| Formula | Symmetry | Case | Functional | Remark | Result | experimental value |
|---|---|---|---|---|---|---|
| chromium silicide CrSi | P6_3/mmc | spins alternating (0001) planes | PBEsol | - | largest spin moment on one atom 1.579 μB | - |
| CsCl-type TiZn | - | started as Pmma | MACE-MPA-0 (machine-learned potential) | - | shear modulus (Hill average) 53.89 GPa; Young's modulus (Hill average) 138.6 GPa; elastic constant C11 132.0 GPa; elastic constant C12 95.62 GPa; elastic constant C44 107.0 GPa; energy relative to the CsCl type structure 0.00 meV/atom | - |
| copper chromium sulfide CuCr2S4 | C2/m | - | PBE | not the ground state | volume 15.3 Å³/atom | CuCr2S4 (Fd-3m): volume = 16.91 Å³/atom (diffraction) |
| sodium bismuth oxide NaBiO3 | R3c | - | GW (G0W0@PBEsol) | - | calculated smallest direct gap 1.440 eV | - |